Computed values

Within r²SCAN, LaO₈V₂Y in I4̄m2 (at 6 GPa) is found to have a unit-cell parameter a of 7.178 angstrom, a cell length c of 6.356 angstrom, a mass per unit volume of 4.642 g cm⁻³, a mean NN distance of 1.805 angstrom, a shortest La–neighbor distance in the first coordination shell of 2.362 angstrom and a distance from lanthanum to the furthest atom in its first coordination sphere of 2.521 angstrom.

Within r²SCAN, Al₂C₄Ta₃Ti₃ in P3m1 is found to have a volume of 12.9 Å³/atom.

F₆Rb₂Zr in Fm3̄m was studied in HSE, where its volume equals 20.2 Å³/atom. As measured, F6Rb2Zr (P-3m1) has a volume of 17.60 Å³/atom (diffraction).

Within GGA-PBEsol, AlGaN₃Sc in Imm2 is found to have a transverse acoustic velocity v_T in polycrystalline form of 5.136 km/s and a Debye temperature from elastic constants of 795.9 K.

ordered SnS₀.₄Te₀.₆ in Cm ((001)-plane biaxial strain: +1%) was studied in r²SCAN, where its lowest optical phonon frequency at Γ (imaginary shown as negative) equals 33.78 cm^-1.

Within r²SCAN, Al₂SSi in I4̄2d (ε_[100] = -2%, uniaxial) (remark: without LO-TO splitting) is found to have a highest phonon wavenumber at q = 0 (without LO–TO splitting) of 481 cm^-1.

CaAl2Te4 in I422 was studied in SCAN, where its hole effective mass (harmonic mean over directions) equals 0.508 m_e.

Within PET-OMat-S (machine-learned potential), AlY₄Zn in P4/mmm is found to have a bulk modulus of 49 GPa.

Within rVV10, AsHf₂Nb in P4/mmm is found to have an enthalpy of formation of -0.39 eV per atom.

Within PET-OMat-S+D3(BJ) (machine-learned potential), CaO2 in Pna21 (-2% biaxial strain in the (001) plane) is found to have an energy relative to the unstrained structure of 5.424 meV per atom and an average in-plane stress (σ_xx + σ_yy)/2 (tensile > 0) of -3.541 GPa.

Cs₂H₂Pt in I4/mmm was studied in GGA-PBEsol, where its orientationally averaged electronic relative permittivity ε_r,∞ equals 5.128 and its polarization-averaged long-wavelength refractive index equals 2.264.

BCLa₄Pd₂Zn₂ in I4/mmm (ε_[100] = -2.4%, uniaxial) was studied in r²SCAN, where its near-Fermi-level density of states (DOS, window half-width ≈ 0.2 eV) equals 0.580 states/eV per atom, its energy relative to the unstrained structure equals 2.269 meV per atom and its σ (uniaxial, tension positive) equals -1.246 GPa.

Within r2SCAN+D3(BJ), H₆Na₂Pd in Fm3̄m (ε_[001] = +2%, uniaxial) is found to have an energy relative to the unstrained structure of 0.513 meV per atom and a σ (uniaxial, tension positive) of 0.812 GPa.

Within GGA-PBEsol, F₆MoPb in R3̄ is found to have a transverse acoustic velocity v_T in polycrystalline form of 1.198 km/s and a Debye temperature from elastic constants of 145.2 K.

Within r²SCAN, ordered RhNiAs₀.₅P₀.₅ in P4mm is found to have a near-Fermi-level density of states (DOS, window half-width ≈ 0.2 eV) of 0.138 states/eV per atom, an orientationally averaged unscreened plasma frequency of 3.294 eV, a bare in-plane plasma frequency ω_p,ab of 3.449 eV, a ħω_p,c of 2.959 eV, a ρ × λ (directional average) of 29.33 10⁻¹⁶ Ω m² and a ρ_0λ within the basal plane of 26.51 10⁻¹⁶ Ω m².

Within GGA-PBEsol, ordered Al₀.₅Ga₀.₅N in P4/mmm (1/1 superlattice) is found to have a volume of 8.9 Å³/atom.

Within r²SCAN, Cl₄Pd in I4₁md is found to have a volume of 22.9 Å³/atom.

Within r2SCAN+D4, Bi3SbIn4O12 in Pm is found to have an orientationally averaged electronic relative permittivity ε_r,∞ of 5.613 and a polarization-averaged long-wavelength refractive index of 2.369.

Within BEEF-vdW, AlInS₃ in C2/m is found to have an enthalpy of formation of -0.81 eV per atom.

GdO₂Sc in R3̄m (at 4 GPa) was studied in GGA-PBEsol, where its magnetic moment per atom equals 1.75 μB per atom.

SrCoO6Br in P312 (-0.5% uniaxial strain along [0001]) was studied in r²SCAN, where its volume equals 12.4 Å³/atom.

Within r²SCAN, MoNbPd in P4/nmm (remark: without LO-TO splitting) is found to have a highest phonon wavenumber at q = 0 (without LO–TO splitting) of 266 cm^-1.

Within GGA-PBEsol, ordered Sn₀.₂₅Si₀.₇₅ in P3̄m1 is found to have a C44 of 35.80 GPa, a Poisson's ratio ν_H in the Hill approximation of 0.262, a calculated Vickers hardness (empirical relation) of 6.274 GPa, a polycrystalline longitudinal sound velocity of 5.963 km/s, a transverse acoustic velocity v_T in polycrystalline form of 3.387 km/s and a Debye temperature from elastic constants of 392.7 K.

Within PBEsol+U, BVO4 in I41/amd is found to have a hole effective mass (harmonic mean over directions) of 1.771 m_e.